{"compound": "GaB₂N₂P", "space_group": "No. 156", "system": "pressurized to 16 GPa", "method": "GLLB-SC", "hole eff. mass (directional harmonic avg.) [m_0]": 0.372}
{"compound": "ordered Zn₀.₅Cd₀.₅Te", "space_group": "No. 115", "system": "+2.4% equibiaxial strain in (001)", "method": "LDA", "volume [Å³ per atom]": 30.0}
{"compound": "Nb₂VN₃", "space_group": "No. 164", "system": "pressurized to 6 GPa", "method": "PBEsol", "volume strain εV [%]": -1.728}
{"compound": "C40 CrSi₂", "method": "LDA", "lowest q = 0 optical phonon frequency ν_opt (minus sign if imaginary) [cm^-1]": 209.9}
{"compound": "AuCuBr₂", "space_group": "No. 115", "method": "PBE+D4", "remark": "doubtful: the gap is so narrow that the bands may be inverted", "me* [m_0]": 0.13}
{"compound": "CdSe", "space_group": "No. 194", "method": "LDA", "DOS near EF (about ±0.2 eV) [states/eV per atom]": 0.019, "energy relative to wurtzite [meV/atom]": 27.22}
{"compound": "CsSnI2Br perovskite", "space_group": "P4/mmm", "method": "GW (G₀W₀@PBE)", "computed smallest valence-to-conduction band gap at the same k-point [eV]": 0.641, "observed": "CsSnI2Br (alloy, Pm-3m): band gap 1.41 eV (film, 295 K, diffuse reflectance)"}
{"compound": "In₂GaAlSbAs₃", "space_group": "No. 8", "system": "under uniaxial strain of -4.5% in the [100] direction", "method": "LDA", "volume [Å³ per atom]": 25.8}
{"compound": "ordered BeSe₀.₇₅S₀.₂₅", "space_group": "No. 215", "system": "-1% equibiaxial strain in (111)", "method": "PBE", "energy difference ΔE with respect to the unstrained lattice [meV/atom]": 2.064, "average in-plane stress (σxx + σyy)/2 (tensile > 0) [GPa]": -1.979}
{"compound": "As2O5", "space_group": "Fdd2", "method": "LDA", "remark": "doubtful", "hole eff. mass (directional harmonic avg.) [m_0]": 2.222}
{"compound": "ordered Sn₀.₅Ge₀.₂₅Si₀.₂₅", "space_group": "No. 156", "method": "PBE", "remark": "without LO-TO splitting", "maximum zone-center phonon frequency (no LO-TO splitting) [cm^-1]": 326}
{"compound": "MgPb₂S₂Se", "space_group": "No. 71", "method": "LDA", "hole eff. mass (directional harmonic avg.) [m_0]": 0.203}
{"compound": "AuLi2AsTe4", "space_group": "P-42m", "system": "-2.4% biaxial strain in the (110) plane", "method": "PBEsol", "lattice strain perpendicular to the (110) planes [%]": 3.138}
{"compound": "Ga₃AlAs₂Sb₂", "space_group": "No. 25", "method": "SevenNet-0 (machine-learned potential)", "volume [Å³ per atom]": 26.7}
{"compound": "TaNbW₂Al₁₂", "space_group": "No. 47", "method": "PBEsol", "DOS near EF (about ±0.4 eV) [states/eV per atom]": 0.410}
{"compound": "beta-Si3N4", "space_group": "P63/m", "system": "started as P63/m", "method": "MACE-MPA-0 (machine-learned potential)", "volume [Å³ per atom]": 10.6, "observed": "volume 10.39 Å³/atom (150 K, diffraction)"}
{"compound": "ScCu3Se3", "space_group": "R-3", "method": "PBEsol", "hole eff. mass (directional harmonic avg.) [m_0]": 0.271}
{"compound": "InGa₂Sb₃", "space_group": "No. 119", "method": "PET-OMAD-S+D3(BJ) (machine-learned potential)", "volume [Å³ per atom]": 29.4}
{"compound": "Ti₇Ru₃Al₄", "space_group": "No. 99", "method": "PBE", "computed band-gap energy [eV]": 0.00}
{"compound": "InGa₂Al₃N₆", "space_group": "No. 8", "system": "under uniaxial strain of -1.5% in the [100] direction", "method": "PBEsol", "computed band-gap energy [eV]": 2.38}
{"compound": "Ru₂Ag₂AlAs", "space_group": "No. 99", "method": "PET-OMAD-S (machine-learned potential)", "volume [Å³ per atom]": 16.3}
{"compound": "LiAuCl2", "space_group": "R-3m", "method": "r2SCAN", "remark": "doubtful", "c [angstrom]": 19.20}
{"compound": "Nb₂MoReSeS₇", "system": "freestanding sheet, under an in-plane biaxial strain of -1.5%", "method": "revPBE", "DOS near EF (about ±0.2 eV) [states/eV per atom]": 0.390}
{"compound": "Cd5ZnS3Se3", "space_group": "P3m1", "system": "-0.5% biaxial strain in the (0001) plane", "method": "PET-OMat-S (machine-learned potential)", "energy difference ΔE with respect to the unstrained lattice [meV/atom]": 0.342, "average in-plane stress (σxx + σyy)/2 (tensile > 0) [GPa]": -0.412}
{"compound": "TiVGe₂", "space_group": "No. 166", "method": "PET-MAD-S 1.6 (machine-learned potential)", "shear modulus (VRH average) [GPa]": 65.07, "VRH Young's modulus [GPa]": 162.9, "elastic modulus C11 [GPa]": 190.6, "elastic modulus C12 [GPa]": 46.99, "elastic modulus C13 [GPa]": 87.00, "elastic modulus C33 [GPa]": 162.4}
{"compound": "SnSi₅", "space_group": "No. 164", "method": "LDA", "remark": "without LO-TO splitting", "maximum zone-center phonon frequency (no LO-TO splitting) [cm^-1]": 493}
{"compound": "InGaAsSb", "space_group": "No. 156", "method": "PET-OMAD-S (machine-learned potential)", "shear modulus (VRH average) [GPa]": 24.97, "VRH Young's modulus [GPa]": 64.34, "elastic modulus C11 [GPa]": 85.71, "elastic modulus C12 [GPa]": 37.75, "elastic modulus C13 [GPa]": 26.18, "elastic modulus C33 [GPa]": 104.3}
{"compound": "InLiO", "space_group": "No. 123", "system": "+1.6% equibiaxial strain in (110)", "method": "LDA", "remark": "without LO-TO splitting", "maximum zone-center phonon frequency (no LO-TO splitting) [cm^-1]": 375}
{"compound": "RuGe", "space_group": "No. 221", "system": "uniaxial strain ∥ [001]: +2.4%, transverse dimensions constant", "method": "PBE", "uniaxial stress (+ tensile, − compressive) [GPa]": 8.242}
{"compound": "VWC", "space_group": "Pmn21", "system": "-0.8% uniaxial strain along [100]", "method": "PBE", "volume [Å³ per atom]": 11.7}
{"compound": "RbAuSe", "space_group": "No. 63", "system": "+2.4% equibiaxial strain in (100), other strain components zero", "method": "PW91", "computed band-gap energy [eV]": 1.73}
{"compound": "TmFe₂Ni", "space_group": "No. 194", "method": "PBE", "volume [Å³ per atom]": 14.7}